Simulation summary

According to HSE06 hybrid DFT, La3Au3SbAs2H3 [R3] has a cell volume per atom of 19 A^3/atom. According to DFT (PBEsol), SnPbHgO2Cl2 [Cm] has a direction-averaged optical dielectric constant of 5.649 and a long-wavelength index of refraction (isotropic average) of 2.377. According to HSE06 hybrid DFT, YInGaAlAs4 [Pm] has a calculated bandgap energy of 1.2 eV. According to HSEsol, Ca2PdIn [P4/mmm] has a density of states within about 0.2 eV of the Fermi energy of 0.380 states/eV per atom. According to r2SCAN+SOC, NbWMo4 [P3m1] has a density of states within about 0.2 eV of the Fermi energy of 0.452 states/eV per atom. According to DFT-LDA, SiGe [R3] (under 2.5 GPa) has a density of states within about 0.2 eV of the Fermi energy of 0.160 states/eV per atom. According to r2SCAN+D3(BJ)-ATM, Ag2SbAlSe4 [I-4] has a conduction-band effective mass of 0.71 m_0. According to r2SCAN meta-GGA, CaB2SiO6 [R-3] has a calculated bandgap energy of 6.7 eV. According to r2SCANh, scheelite-type yttrium arsenate has a calculated min. direct gap of 6.019 eV. At the DFT-LDA level, niobium monoxide [Pm-3m] shows a cell volume per atom of 12 A^3/atom. In experiments on it, the volume is 12.44 Å³/atom (diffraction). According to HSE06 hybrid DFT, TlAlS2 [C2/c] (remark: doubtful: it relaxed to a cell whose proportions differ from the given one's by over 8%) has a ΔE_f of -1.0 eV per atom. At the r2SCAN meta-GGA level, niobium diboride [P6_3/mmc] shows a calculated bandgap energy of 0.0 eV. In the lab, NbB2 (phase not stated) shows a band gap of 0 eV (metallic, no gap). According to DFT (PBEsol), CuSnAs2 [I-42d] has a lowest Γ-point phonon frequency excluding acoustic modes (imaginary reported as negative) of 62.68 cm-1. According to r2SCAN+SOC, TaNbCo4Al6 [I4/mmm] (+0.5% biaxial strain in the (100) plane) has a density of states within about 0.4 eV of the Fermi energy of 0.488 states/eV per atom, a strain energy E_s of 0.626 meV per atom and a ⟨σ_∥⟩ (tension positive) of 1.580 GPa. According to r2SCAN meta-GGA, SrGeTa2O8 [C2/m] (remark: doubtful) has a conduction-band effective mass of 1.86 m_0. According to vdW-DF-cx, Rh3P2 [P-4m2] has a calculated bandgap energy of 0.0 eV.